monoclinic GeSiAs2Cl2 (C2, No. 5), (001)-plane biaxial strain: +0.75%
functional: LDA
mean atomic volume: 26.7 Å^3/atom

rhombohedral MgInAlO4 (R3m, No. 160), at 1.5 gigapascals
functional: r²SCAN
mean atomic volume: 11.0 Å^3/atom

cubic perovskite lead(II) titanate
functional: LDA
mean atomic volume: 11.7 Å^3/atom
measured: PbTiO3 (P4mm): volume = 12.68 Å³/atom (298 K, diffraction)

tetragonal La2CH2 (I-4m2, No. 119)
functional: PET-OMat-S (machine-learned potential)
mean atomic volume: 26.2 Å^3/atom

Co7Si4 (P-6m2), no spin
functional: PBE
mean atomic volume: 11.3 Å^3/atom

HfTiO4 (P2/c), -0.8% biaxial strain in the (001) plane
functional: PET-OMat-S (machine-learned potential)
mean atomic volume: 11.2 Å^3/atom

monoclinic Sn2Si3C5 (Cm, No. 8), ε_[010] = +1.2%, uniaxial
functional: MACE-MPA-0 (machine-learned potential)
mean atomic volume: 12.7 Å^3/atom

rhombohedral Mg2TiSiO6 (R3, No. 146), ε_[0001] = +3%, uniaxial
functional: MACE-MPA-0 (machine-learned potential)
mean atomic volume: 10.0 Å^3/atom

orthorhombic HgTiO2Cl2 (Pmm2, No. 25)
functional: PBE+D3(BJ)
mean atomic volume: 18.5 Å^3/atom

CdTi2SnO6 (R3)
functional: PET-OMat-S (machine-learned potential)
mean atomic volume: 13.0 Å^3/atom

hexagonal Sn (elemental tin) (P6_3/mmc, No. 194)
functional: PET-OMAD-S (machine-learned potential)
mean atomic volume: 34.8 Å^3/atom
measured: Sn (I41/amd): volume = 27.06 Å³/atom (298 K, diffraction)

monoclinic Mg5ZnO6 (C2/m, No. 12), (010)-plane biaxial strain: -0.75%
functional: rigid-ion Morse (force field)
mean atomic volume: 9.4 Å^3/atom

orthorhombic Ta8C3N5 (Pmm2, No. 25), Pmm2-ordered, unlike-pair fraction 42%
functional: MACE-MPA-0 (machine-learned potential)
mean atomic volume: 11.1 Å^3/atom

tetragonal NbPtSiP (P4/nmm, No. 129)
functional: MACE-MPA-0 (machine-learned potential)
mean atomic volume: 15.3 Å^3/atom

Si3Ge5 (Pmm2), -0.75% biaxial strain in the (100) plane
functional: Tersoff (force field)
mean atomic volume: 21.4 Å^3/atom

orthorhombic NaLiTa2O6 (Cmmm, No. 65)
functional: r²SCAN
mean atomic volume: 11.6 Å^3/atom

tetragonal PtRhAl4 (P4/mmm, No. 123), ε_[100] = +3%, uniaxial
functional: PBEsol
mean atomic volume: 17.3 Å^3/atom

trigonal GaAlN2 (P3m1, No. 156), P3m1-ordered, unlike-pair fraction 38%
functional: PET-OMAD-S (machine-learned potential)
mean atomic volume: 10.9 Å^3/atom

orthorhombic Mg2Zn3O5 (Imm2, No. 44), ε_[100] = +1%, uniaxial
functional: PBEsol
mean atomic volume: 11.9 Å^3/atom

rhombohedral Pb2ZrTiO6 (lead zirconate titanate 50/50) (R3m, No. 160), (0001)-plane biaxial strain: -0.5%
functional: r²SCAN
mean atomic volume: 13.4 Å^3/atom

orthorhombic MgCdSeTe (Pmm2, No. 25)
functional: LDA
mean atomic volume: 29.9 Å^3/atom

orthorhombic K2NaGaP2 (Ibam, No. 72)
functional: PBE
mean atomic volume: 26.1 Å^3/atom
measured: volume = 25.56 Å³/atom (diffraction)

monoclinic Zr3CN2 (C2/m, No. 12), C2/m-ordered, unlike-pair fraction 50%
functional: PBEsol
mean atomic volume: 12.1 Å^3/atom

tetragonal GeBiGaS4 (I-4m2, No. 119), at 0.5 gigapascals
functional: PBEsol
mean atomic volume: 21.6 Å^3/atom

orthorhombic AlB7N8 (Cmm2, No. 35), ε_[100] = -1%, uniaxial
functional: MACE-MPA-0+D3(BJ) (machine-learned potential)
remark: doubtful: it relaxed to a cell whose proportions differ from the given one's by over 8%
mean atomic volume: 10.3 Å^3/atom

Ba4P2FCl (C2/m)
functional: PBE+D4
mean atomic volume: 32.9 Å^3/atom

orthorhombic TaNbP2 (Imm2, No. 44)
functional: PBE
mean atomic volume: 16.0 Å^3/atom

rhombohedral AgBiSe2 (R-3m), +2.4% biaxial strain in the (11-20) plane
functional: PBEsol
mean atomic volume: 25.1 Å^3/atom
measured: unstrained AgBiSe2 (R-3m): volume = 24.77 Å³/atom (diffraction)

tetragonal NbWO5 (I4mm, No. 107), at 4 gigapascals
functional: PET-OMat-S (machine-learned potential)
mean atomic volume: 18.6 Å^3/atom

monoclinic In2AlPAs2 (Cm, No. 8), at 2 gigapascals
functional: PBE
mean atomic volume: 25.5 Å^3/atom

PbFCl-type CaFCl
functional: PBE
mean atomic volume: 17.7 Å^3/atom
measured: volume = 17.23 Å³/atom (diffraction)

In2CTe (R3m), -2% biaxial strain in the (0001) plane
functional: PBE
mean atomic volume: 24.9 Å^3/atom